Calculated properties

Within PET-OMat-S (machine-learned potential), MnVO3 [R-3] (at 3 GPa) is found to have a V/N of 10.9 A^3/atom.

Within MACE-MPA-0 (machine-learned potential), SnGe3Si2N8 [Pm] is found to have a V/N of 12.6 A^3/atom.

Within PBEsol, CsMgBr3 (caesium magnesium bromide) [P63/mmc] is found to have a V/N of 31.9 A^3/atom.

B2 NbRu [Pm-3m] was studied in PBEsol, where its V/N equals 15.4 A^3/atom. Experimentally, NbRu (Pm-3m) has a volume of 16.14 Å³/atom (diffraction).

Within PBE, Ga7AlAs8 [Cm] (+2% (100) biaxial strain) is found to have a V/N of 24.7 A^3/atom.

Within rigid-ion Morse (force field), ZrTiO4 (zirconium titanate) [Pmmm] ([001] axis strained uniaxially by +1%) is found to have a V/N of 11.8 A^3/atom.

Ga2SeS [P63mc] (-1% (0001) biaxial strain) was studied in PET-MAD-S 1.6+D3(BJ) (machine-learned potential), where its V/N equals 22.5 A^3/atom.

Within GFN1-xTB (tight binding), α-titanium(II) oxide (+2% (001) biaxial strain) (remark: doubtful: it relaxed to a cell whose proportions differ from the given one's by over 8%) is found to have a V/N of 11.0 A^3/atom. Measurements on unstrained TiO (C2/m) find a volume of 10.80 Å³/atom (diffraction).

MgZn2O3 [Cm] was studied in PBE, where its V/N equals 12.3 A^3/atom.

Within GFN1-xTB (tight binding), rhombohedral dibismuth triselenide [R-3m] is found to have a V/N of 25.7 A^3/atom. In the lab, it shows a volume of 28.38 Å³/atom (diffraction).

Sb4GaAlAs6 [P3m1] was studied in r2SCAN (remark: doubtful: it relaxed to a cell whose proportions differ from the given one's by over 8%), where its V/N equals 32.4 A^3/atom.

Within PBEsol, LaScO3 [P3m1] (at 1.5 GPa) is found to have a V/N of 13.4 A^3/atom. In the lab, LaScO3 (Pnma) at ambient pressure shows a volume of 13.31 Å³/atom (diffraction).

MgRh6P4 [P-6m2] was studied in PBEsol, where its V/N equals 13.5 A^3/atom. In the lab, it shows a volume of 13.69 Å³/atom (diffraction).

Sc4In3N7 [R-3m] (R-3m-ordered, unlike-pair fraction 14%) was studied in PBEsol, where its V/N equals 11.9 A^3/atom.

Sr4IBr7 [Cm] was studied in PET-OMAD-S (machine-learned potential), where its V/N equals 37.6 A^3/atom.

Within LDA, PbSiCSn [R3m] is found to have a V/N of 18.8 A^3/atom.